Simulation summary

When rhombohedral BaNi2Bi2O8 (R-3) is calculated with DFT (PBEsol), the ΔHf is -1.09 eV per atom.
We ran revTPSS on WMoTe2Se2 (Pm) and found that its mh* (harmonic average over directions) is 1.403 m_e.
We ran r2SCAN+rVV10 on Ge substituting for In (site 1 of 3) in In3Ga2AlN6 (Cm) (1 in 9) and found that its calculated largest gap near EF is 1.147 eV and its calculated occupied-unoccupied gap is 0.000 eV.
When a neutral Sr-site vacancy (VSr) in tetragonal Sr2TiSnO6 (I4/m) (calculated in a cell of 30 atoms) is calculated with DFT (PBEsol), the mean outward NN displacement Δr around the defect is 0.062 Å and the greatest distance moved by any host atom is 0.324 Å.
When a zinc blende gallium(III) arsenide(110) slab (F-43m) (film 16.1 angstroms in thickness) is calculated with DFT (PBEsol), the electron affinity is 4.09 eV. In the lab, it shows an electron affinity of 4.07 eV (single crystal, (110) face, photoelectric threshold minus gap).
When berndtite (tin(IV) sulfide) (P-3m1) is calculated with rev-vdW-DF2, the volume per atom is 23.0 Å^3/atom.
When the (0001) surface of Mg3Sn (P63/mmc) (7.7 Å film) is calculated with r2SCAN+SOC, the vacuum work function is 3.65 eV.
We ran DFT (PBE) on a cubic MoCoSi(110) slab (F-43m) (film 5.9 angstroms in thickness) and found that its N(E) within ~0.2 eV of EF is 0.616 states/eV per atom and its max. atomic spin moment ms is 0.001 μB.
We ran LDA+U on tetragonal ordered Hf0.25Ti0.75O2 (P-4m2) and found that its volume per atom is 9.8 Å^3/atom.
When CoNiGeSi (Pmn21) is calculated with AM05, the N(E) within ~0.2 eV of EF is 0.378 states/eV per atom.
We ran MACE-MPA-0 (machine-learned potential) on a neutral Ga-on-Sc antisite in ScGaN2 (P3m1) (36-atom cell, from the pure elements) and found that its E_f is 2.37 eV.
We ran RPBE+D3 on a two-dimensional crystal of monoclinic ordered Sb2Se0.5Te2.5 (P2/m) (thickness of 3 layers) and found that its electron affinity is 4.04 eV.
We ran optB88-vdW on orthorhombic Zr3Cu2Au2Pb2 (Amm2) and found that its ΔHf is -0.13 eV per atom.
We ran DFT (PBE) on triclinic ordered Hg0.25Mg0.625Zn0.125S0.5Se0.5 (P1) and found that its average distance between Mg and its 4 nearest neighbours is 2.534 Å.
When a pyrite-type zinc diselenide(110) slab (Pa-3) (film 4.4 angstroms in thickness) is calculated with DFT (PBEsol), the ionisation energy is 5.27 eV.
When hexagonal Li2AuP (P63/mmc) is calculated with AM05, the N(E) within ~0.4 eV of EF is 0.080 states/eV per atom.
When beta-gallium(II) selenide (P63/mmc) is calculated with MACE-MPA-0+D3(BJ) (machine-learned potential), the volume per atom is 24.8 Å^3/atom. Measurements on it find a volume of 24.24 Å³/atom (diffraction).
We ran PET-MAD-S 1.6 (machine-learned potential) on Na2AgAs (Cmcm) and found that its volume per atom is 22.7 Å^3/atom. Experiment gives Na2AgAs (C2221) a volume of 22.60 Å³/atom (diffraction).
We ran rSCAN on a monoclinic ordered Hf0.5Ti0.5O2(100) slab (C2/m) (film 15.1 angstroms in thickness) and found that its calculated electronic band gap is 2.55 eV. Measurements on Hf0.5Ti0.5O2 (orthorhombic, Pbcn) find an optical gap of 3.42 eV (film, as deposited, indirect allowed transition, XPS Hf:Ti 0.48:0.52, optical absorption).
When neutral C in an interstitial position (C_{i}) in beta-cobalt metal (calculated in a cell of 27 atoms) is calculated with DFT (PBEsol), the N(E) within ~0.4 eV of EF is 1.034 states/eV per atom, the spin polarisation near the Fermi level is -61.83 %, the total magnetic moment per cell is 41.41 μB and the max. atomic spin moment ms is 1.705 μB.
We ran r2SCAN meta-GGA on a neutral Mg-site vacancy (VMg) in orthorhombic ordered Mg0.5Zn0.5O (Pmc21) (relative to the pure elements, supercell of 32 atoms) and found that its E_f is 8.93 eV.
When C15 HfFe2 (Fd-3m) is calculated with SCAN, the N(E) within ~0.4 eV of EF is 0.498 states/eV per atom, the spin polarisation near the Fermi level is -10.70 % and the max. atomic spin moment ms is 2.346 μB.
When a monoclinic ordered W0.75Mo0.25(010) slab (P21/m) (film 6.7 angstroms in thickness) is calculated with DFT (PBEsol), the mean nearest-neighbour (NN) spacing is 2.669 Å, the film thickness t from the outermost nuclear positions is 4.318 Å and the shortest interatomic contact is 2.663 Å.
When a rhombohedral Hf2NP(11-20) slab (R-3m) (film 5.1 angstroms in thickness) is calculated with DFT (PBE), the N(E) within ~0.2 eV of EF is 0.362 states/eV per atom.